ZrGe5O3 (space group P31m) | GGA-PBEsol (remark: without LO-TO splitting) | highest optical phonon frequency at Γ 492 cm^-1
tetragonal Sc6CuAuIn4 (space group I4/mmm), biaxial ε_∥ = -1.5%, (001) plane | GGA-PBEsol (remark: without LO-TO splitting) | highest optical phonon frequency at Γ 254 cm^-1
rhombohedral PtAlO2 (space group R-3m) | BEEF-vdW (remark: without LO-TO splitting) | highest optical phonon frequency at Γ 748 cm^-1
rhombohedral Mo2AlC (space group R-3m), using the Ti2AlC cell parameters | r²SCAN (remark: without LO-TO splitting) | highest optical phonon frequency at Γ 601 cm^-1
rhombohedral LiRhTe2 (space group R-3m) | GGA-PBEsol (remark: without LO-TO splitting) | highest optical phonon frequency at Γ 202 cm^-1
orthorhombic AuBiOTe (space group Cmme), P = 4.5 GPa | r²SCAN (remark: without LO-TO splitting) | highest optical phonon frequency at Γ 391 cm^-1
GeF4 (space group I-43m), at 3 GPa | rVV10 (remark: without LO-TO splitting) | highest optical phonon frequency at Γ 709 cm^-1
cubic CdLa3O (space group Pm-3m), +1% axial strain in the [110] direction | HSE12s (remark: without LO-TO splitting) | highest optical phonon frequency at Γ 338 cm^-1
VSbO5 (space group P4/nmm) | r2SCAN+D3(BJ) (remark: without LO-TO splitting) | highest optical phonon frequency at Γ 996 cm^-1
monoclinic Ba2LaNbO6 (space group C2/m), -2% axial strain in the [100] direction | r²SCAN (remark: without LO-TO splitting) | highest optical phonon frequency at Γ 768 cm^-1
La3Bi6SbAs2 (space group C2/m), +0.5% biaxial strain in the (010) plane | PET-OMat-S (machine-learned potential) (remark: doubtful: it relaxed to a cell whose proportions differ from the given one's by over 8%; without LO-TO splitting) | highest optical phonon frequency at Γ 142 cm^-1
trigonal zinc selenide (space group P3m1), biaxial ε_∥ = +1%, (0001) plane | GGA-PBEsol (remark: without LO-TO splitting) | highest optical phonon frequency at Γ 241 cm^-1; vs observed: unstrained ZnSe (zinc blende, F-43m): highest zone-centre phonon = 205 cm⁻¹ (powder, 300 K, Raman scattering)